First-principles data

crystal & space group & system & theory & V/N [Å³ per atom] & expt. \\
\hline
CaZnO2 & P4/mmm & - & rigid-ion Morse (force field) & 11.8 & - \\
ordered In0.5Al0.5P0.75As0.25 & R3m & - & PET-OMat-S (machine-learned potential) & 24.2 & - \\
TiZnSb & P4/nmm & - & PET-OMat-S (machine-learned potential) & 19.7 & - \\
Cd2ZnS2Te & P3m1 & - & Stillinger-Weber (force field) & 25.7 & - \\
InBSb2 & P-4m2 & uniaxial [001] strain of +0.8% & TM & 25.2 & - \\
Ti5S2Se6Te2 & P3m1 & +1% biaxial strain in the (0001) plane & rVV10 & 23.4 & - \\
α-CdSO4 & Pmn21 & - & PET-OMAD-S (machine-learned potential) & 12.3 & volume 12.12 Å³/atom (diffraction) \\
Ag2Sb & Fm-3m & - & PBEsol & 22.4 & - \\
Mo & Fddd & - & r2SCAN & 15.9 & Mo (Im-3m): volume 15.57 Å³/atom (diffraction) \\
La2Ru2GeSi & P4mm & at 6 GPa & r2SCAN & 20.4 & - \\
TiCoNiGa & I-4m2 & 4 GPa & rMS-RPBEl & 12.1 & - \\
TiMoN & P4/nmm & - & MS-B86bl & 11.9 & - \\